V2WTaS8 [Pmm2], +2.4% equibiaxial strain in (010), other strain components zero by HSEsol -> total magnetic moment per atom 0.2 μ_B/atom
MnCoTe [F-43m], +3% uniaxial strain along [111] by rMS-RPBEl -> total magnetic moment per atom 1.3 μ_B/atom
AlMn [Pm-3m], (111) in-plane biaxial strain of -1% by LDA -> total magnetic moment per atom 0.9 μ_B/atom
XA-type CoFe2Si, (001) in-plane biaxial strain of -0.75% by SCAN -> total magnetic moment per atom 1.3 μ_B/atom [experimental value: unstrained CoFe2Si (inverse Heusler Xa (Hg2CuTi type), F-43m): saturation moment per atom = 1.248 μB]
L12-ordered PtFe3 by r2SCAN+rVV10 -> total magnetic moment per atom 2.3 μ_B/atom [experimental value: saturation moment per atom = 2.24 μB (Cu3Au type, 0 K, ordered state)]
Ca3CoO6 [C2/m] by PBEsol+SOC -> total magnetic moment per atom 0.3 μ_B/atom
Ti2WS5Te [P3m1], same cell size and shape as WMo2S5Te by TASK -> total magnetic moment per atom 0.1 μ_B/atom
TaRuBa2O6 [Fm-3m] by r2SCAN+rVV10 -> total magnetic moment per atom 0.1 μ_B/atom
CuSO4 [I-4] by r2SCAN+D4 -> total magnetic moment per atom 0.2 μ_B/atom
Al3MnTiHf2 [P6mm] by PBEsol -> total magnetic moment per atom 0.2 μ_B/atom
GaCoMn2 [F-43m] by PBEsol (remark: doubtful) -> total magnetic moment per atom 0.5 μ_B/atom [experimental value: saturation moment per atom = 0.505 μB (polycrystal, SQUID magnetometry at 5 K in 5 T)]
Mn2CoFe3 [P4/mmm] by rVV10 (remark: doubtful) -> total magnetic moment per atom 0.4 μ_B/atom
full-Heusler Ru2VSi, pressurized to 7.5 GPa by OFR2 (remark: not the ground state) -> total magnetic moment per atom 0.2 μ_B/atom
CrIr3 [Pm-3m], +1% uniaxial strain along [111] by PBEsol -> total magnetic moment per atom 0.3 μ_B/atom
Rh5Co [P4/mmm] by PBEsol -> total magnetic moment per atom 0.0 μ_B/atom
In2Co6CN [Fm-3m] by HSE12s -> total magnetic moment per atom 0.9 μ_B/atom
V4WC5 [P-6m2], same cell size and shape as WMo4C5 by mBEEF -> total magnetic moment per atom 0.4 μ_B/atom
PtNi [R-3m], on the lattice of CuNi by LDA -> total magnetic moment per atom 0.2 μ_B/atom [experimental value: unstrained Ni0.5Pt0.5 (alloy, Fm-3m): saturation moment per atom = 0.22 μB (average moment per atom)]
Rb2CrBr4 [I4/mmm], on the lattice of Rb2CrCl4 by r2SCAN -> total magnetic moment per atom 0.6 μ_B/atom
Ag3Ti2 [C2/m] by LDA -> total magnetic moment per atom 0.3 μ_B/atom
SrCo3Ga2 [P6/mmm], on the lattice of SrIr3Ga2 by AM05 -> total magnetic moment per atom 0.4 μ_B/atom
AlMnF5 [Immm], (100) in-plane biaxial strain of +0.8% by DD-r2SCANH -> total magnetic moment per atom 0.7 μ_B/atom
FeTaO4 [I-4m2], -3.6% biaxial strain in the (001) plane, other dimensions held by PBEsol -> total magnetic moment per atom 0.0 μ_B/atom
IrAsO4 [I4_1md] by PBEsol -> total magnetic moment per atom 0.0 μ_B/atom